Simulation summary

NH$_{4}$B$_{6}$PO$_{10}$(OH)$_{4}$·H$_{2}$O (space group P$\bar{1}$)
functional: r²SCAN+rVV10
first-order pressure coefficient of the electronic gap: 140 meV/GPa
calculated band gap volume deformation potential: -2.76 eV
calculated a$_{V}$ (lowest direct gap): -2.76 eV
bulk modulus under hydrostatic loading: 19.8 GPa

CuIn$_{4}$AlSe$_{8}$ (space group P$\bar{4}$2m)
functional: r²SCAN+rVV10
first-order pressure coefficient of the electronic gap: 67.7 meV/GPa
calculated band gap volume deformation potential: -2.57 eV
calculated a$_{V}$ (lowest direct gap): -2.31 eV
bulk modulus under hydrostatic loading: 38.0 GPa

CsSnS$_{3}$ (space group P$\bar{1}$)
functional: r²SCAN+rVV10
first-order pressure coefficient of the electronic gap: -121 meV/GPa
calculated band gap volume deformation potential: 1.24 eV
calculated a$_{V}$ (lowest direct gap): 0.48 eV
bulk modulus under hydrostatic loading: 10.3 GPa

Sr$_{3}$CoN$_{3}$ (space group P6$_{3}$/m)
functional: r²SCAN
first-order pressure coefficient of the electronic gap: -2.0 meV/GPa
calculated band gap volume deformation potential: 0.12 eV
calculated a$_{V}$ (lowest direct gap): 0.12 eV
d ln μ/d ln V of the magnetic moment μ: 0.15
bulk modulus under hydrostatic loading: 60.3 GPa

Ca5Ge2As6 (space group Pbam)
functional: r²SCAN
first-order pressure coefficient of the electronic gap: 23.5 meV/GPa
calculated band gap volume deformation potential: -1.17 eV
calculated a$_{V}$ (lowest direct gap): -1.15 eV
bulk modulus under hydrostatic loading: 49.8 GPa

Cu$_{2}$ZnSnS$_{4}$ (space group I$\bar{4}$2m)
functional: r²SCAN
first-order pressure coefficient of the electronic gap: 38.5 meV/GPa
calculated band gap volume deformation potential: -2.98 eV
calculated a$_{V}$ (lowest direct gap): -2.98 eV
bulk modulus under hydrostatic loading: 77.4 GPa
observed: Cu2ZnSnS4 (ordered kesterite, I-4): bulk modulus = 74 GPa (300 K, high-pressure powder XRD)

C13H6O4S5 (space group Cm)
functional: r²SCAN+rVV10
first-order pressure coefficient of the electronic gap: -117 meV/GPa
calculated band gap volume deformation potential: 1.39 eV
calculated a$_{V}$ (lowest direct gap): 1.58 eV
bulk modulus under hydrostatic loading: 11.9 GPa

Ag$_{7}$AsS$_{6}$ (space group P2$_{1}$3)
functional: r²SCAN
first-order pressure coefficient of the electronic gap: -6.5 meV/GPa
calculated band gap volume deformation potential: 0.31 eV
calculated a$_{V}$ (lowest direct gap): 0.31 eV
bulk modulus under hydrostatic loading: 48.7 GPa